Calculated properties

monoclinic NbS4W [Cm, no. 8], +5.4% shear strain between [001] and [010] | GFN1-xTB (tight binding) | density of states within about 0.2 eV of the Fermi level: 0.714 states/eV per atom | energy relative to the unstrained cell: 7.762 meV/atom | shear stress: 2.819 GPa
CuF2, sheet, +2.4% biaxial strain in its plane | HSEsol | electron affinity: 5.21 eV
orthorhombic NbO4Ti [Cmmm, no. 65] | GGA-PBEsol | density of states within about 0.2 eV of the Fermi level: 0.588 states/eV per atom
Hf4VN3 [P63/mmc] | PET-OMat-S (machine-learned potential) | shear modulus (Hill average): 82.02 GPa | Young's modulus (Hill average): 212.9 GPa | elastic constant C11: 299.8 GPa | elastic constant C12: 138.9 GPa | elastic constant C13: 105.9 GPa | elastic constant C33: 283.1 GPa
RbKCl2 [P4/mmm], +1% uniaxial strain along [100] | PW91 | energy relative to the unstrained cell: 0.192 meV/atom | uniaxial stress, positive in tension: 0.172 GPa
TiCoAl4 [R-3m] | PET-OMat-S (machine-learned potential) | lowest optical phonon at the zone centre (negative if imaginary): 163.5 cm⁻¹
trigonal CdMg2O6Zn3 [P3m1, no. 156] | MACE-MPA-0 (machine-learned potential) | shear modulus (Hill average): 64.76 GPa | Young's modulus (Hill average): 170.8 GPa | elastic constant C11: 255.3 GPa | elastic constant C12: 111.9 GPa | elastic constant C13: 100.5 GPa | elastic constant C33: 280.5 GPa
monoclinic GeO8Si3 [C2, no. 5], +0.8% uniaxial strain along [010] | r²SCAN | lattice constant a: 7.054 Å | lattice constant b: 7.108 Å | lattice constant c: 6.930 Å | density: 2.723 g/cm³ | mean distance to the nearest neighbour: 1.626 Å | shortest distance from O to its first shell of neighbours: 1.611 Å
24R-silicon carbide, +2.4% biaxial strain in the (0001) plane, other dimensions held | MACE-MPA-0 (machine-learned potential) | energy relative to the unstrained cell: 21.50 meV/atom | mean in-plane stress, positive in tension: 12.95 GPa
AgAu3O2 [R-3m] | AM05 | bulk modulus: 87 GPa
rhombohedral AlGa2LuO6 [R3, no. 146] | HSE06@PBE | calculated band gap: 5.09 eV
TlLiI2 [P4/mmm] | LDA | lowest optical phonon at the zone centre (negative if imaginary): -83.75 cm⁻¹
orthorhombic Ag2BaTe4Zr [Cmm2, no. 35], +1% uniaxial strain along [010], other dimensions held | AM05 | hole mass (harmonic mean over directions): 0.586 m_e
monoclinic AsNb3P2 [Cm, no. 8], Cm order with 42% unlike pairs | GGA-PBE | density of states within about 0.4 eV of the Fermi level: 0.273 states/eV per atom
AuBr, sheet, +2% biaxial strain in its plane | r²SCAN | electron affinity: 3.06 eV
orthorhombic Be2Cd2Se3Te [Pmm2, no. 25] | GGA-PBE (remark: doubtful) | hole mass (harmonic mean over directions): 0.519 m_e
trigonal BaBi2Mg2 [P-3m1, no. 164] | GGA-PBEsol | calculated band gap: 0.51 eV
TiO2-II [Pbcn] | LDA | volume: 9.9 Å³/atom [experiment: TiO2 (P42/mnm): volume 10.41 Å³/atom (diffraction)]
rhombohedral Bi2FeO6Sc [R3, no. 146] | GGA-PBEsol | lowest optical phonon at the zone centre (negative if imaginary): 85.97 cm⁻¹
CuAgBr2 [R3m], -3% uniaxial strain along [0001] | GGA-PBEsol | energy relative to the unstrained cell: 2.464 meV/atom | uniaxial stress, positive in tension: -1.008 GPa
trigonal AsGaInP [P3m1, no. 156], -1.6% biaxial strain in the (0001) plane | r²SCAN | energy relative to the unstrained cell: 5.999 meV/atom | mean in-plane stress, positive in tension: -2.494 GPa
monoclinic MgSe2Zn [Cm, no. 8] | r²SCAN | calculated band gap: 2.47 eV
trigonal O4SiSn [P-3m1, no. 164] | GGA-PBE | formation energy: -1.80 eV/atom
cubic BiO6Pb2Sc [Fm-3m, no. 225] | GGA-PBE | electron effective mass: 0.41 m_e
tetragonal O9Sr3Ti2Zr [P4/mmm, no. 123] | rigid-ion Morse (force field) | volume: 12.9 Å³/atom
zinc-blende GaN [F-43m] | rev-vdW-DF2 | electron effective mass: 0.13 m_e [experiment: electron mass 0.15 m_e (zincblende)]
orthorhombic Ag2AuPd2 [Aea2, no. 41] | PET-OMAD-S (machine-learned potential) (remark: without LO-TO splitting) | highest zone-center phonon: 246 cm-1
monoclinic Mo3S3Se3Te2W [Pm, no. 6] | PBE+D3(BJ) | volume: 20.0 Å³/atom
trigonal AlBaHSi [P3m1, no. 156], +1% biaxial strain in the (0001) plane, other dimensions held | GGA-PBE (remark: doubtful) | static dielectric constant: 20.4
rhombohedral B5Cr2Ti2W [R-3m, no. 166] | GGA-PBE | formation energy: -0.29 eV/atom
orthorhombic MoW [Ama2, no. 40], +0.8% biaxial strain in the (010) plane | GGA-PBEsol | volume: 15.9 Å³/atom
rhombohedral Au7EuLa [R-3m, no. 166] | PBE+U | volume: 22.2 Å³/atom